Simulation summary

Compound; Symmetry; Case; Functional; Calculated electronic band gap [eV]; measured
In₂Sc₅N₇; R-3m; (0001)-plane biaxial strain: +2.25%; DFT-LDA; 0.7; -
ordered W₀.₅Mo₀.₅SSe; P3m1; -; HSE06@PBE; 0.8; W0.5Mo0.5SSe (alloy, P63/mmc): optical gap = 1.74 eV (nanostructure, UV-Vis absorbance)